CaAg2 [P6/mmm] / DFT-PBEsol / volume 22.5 Å³/atom; vs experiment: CaAg2 (Imma): volume = 23.05 Å³/atom (diffraction)
PtAgCuAl5 [P3m1] / MACE-MPA-0 (machine-learned potential) / volume 16.2 Å³/atom
BaAg2Ge3 [P6/mmm] / DFT-HSE06 / volume 22.3 Å³/atom
MoCr4Al [F-43m], -0.75% strain applied along the [110] axis / MS1 / volume 12.5 Å³/atom
RuAl2 [I4/mmm] / DFT-HSE06 / volume 13.6 Å³/atom
Cr3Al2Ga2 [Cmmm] / DFT-PBEsol / volume 13.6 Å³/atom
Ca2ScTaO6 [P4/mmm] / SevenNet-0 (machine-learned potential) / volume 13.2 Å³/atom
BaCo2F6 [P-31m] / DFT-r2SCAN / volume 15.6 Å³/atom
RuPdSb [F-43m] / PET-OMat-S (machine-learned potential) / volume 18.9 Å³/atom
Hf3ZrSi2Te2 [P3m1] / DFT-HSE06 / volume 21.5 Å³/atom
NaLiMnS2 [Cm] / DFT-HSE06 / volume 19.3 Å³/atom
Ge3Si [Imm2] / GFN1-xTB (tight binding) / volume 23.7 Å³/atom
YNbCN [P-6m2] / DFT-PBEsol / volume 12.4 Å³/atom
Pu2Rh2In [P4/mbm], +0.8% uniaxial strain along [100] / DFT-PBEsol / volume 20.2 Å³/atom
AgW3 [Fm-3m] / DFT-PBEsol / volume 15.9 Å³/atom
In4AlN3As2 [Cm] / DFT-HSE06 / volume 18.4 Å³/atom
Hf2CrNi [P4/mmm] / DFT-r2SCAN / volume 16.4 Å³/atom
Ta3Ir3Cu4 [P3m1] / MACE-MPA-0 (machine-learned potential) / volume 14.7 Å³/atom
CaIr2Sn7 [I4/mmm] / PET-OMat-S (machine-learned potential) / volume 24.0 Å³/atom
ZrTiIr4Cu2 [P4/mmm], +1% equibiaxial strain in (100) / DFT-r2SCAN / volume 14.6 Å³/atom
Cr2Ru [Fd-3m], P = 4.5 GPa / CHGNet 0.3.0 (machine-learned potential) / volume 12.1 Å³/atom
In2F3 [C2/m] / AM05 / volume 18.6 Å³/atom
Hf6C2B [P-31m], P-31m order with 67% unlike pairs / DFT-r2SCAN / volume 16.8 Å³/atom
Sc3CuO [Cmcm], P = 6 GPa / DFT-PBEsol / volume 14.8 Å³/atom